Au5Hf3 (P4/mmm) by LDA => density of states within about 0.2 eV of the Fermi level 0.541 states/eV per atom
AgMnTiSe4 (Imma) by HSE06 => density of states within about 0.4 eV of the Fermi level 0.257 states/eV per atom, largest spin moment on one atom 4.071 μB
W5Ti3 (Im-3m) by r2SCAN => volume 16 Å³ per atom
RhCoF6 (R-3) by r2SCAN => volume 12 Å³ per atom
D019 Ir3Mo, -1.5% uniaxial strain along [1-100] by WC => density of states within about 0.2 eV of the Fermi level 0.594 states/eV per atom
W3NbS2Se6 (P-6m2) by HSE06+D3(BJ) (remark: doubtful: it includes the strain energy of another functional's geometry) => energy of formation -0.8 eV per atom
open-framework Si (Si24), +1.12% shear strain between [010] and [100] by N12 => calculated smallest direct gap 0.626 eV [experiment: unstrained Si (Cmcm): smallest direct gap = 1.51 eV (single crystal, optical absorption)]
MgGaF5 (C2/c), -2.4% biaxial strain in the (100) plane by PBEsol => mean electron mass 0.56 electron masses
InAg4Ba2Si3 (P-4m2) by HISS => calculated band gap 0.0 eV
Pt10TiTa (Pmmm), on the lattice of TaTiIr10 by r2SCAN => density of states within about 0.4 eV of the Fermi level 0.682 states/eV per atom
C10Br8N2 (P2_1/c) by rVV10 (remark: doubtful) => hole mass (harmonic mean over directions) 3.286 m_e
BeMg3S2Se2 (R3m), -2.25% biaxial strain in the (10-10) plane, other dimensions held by rSCAN (remark: doubtful) => mean electron mass 0.42 electron masses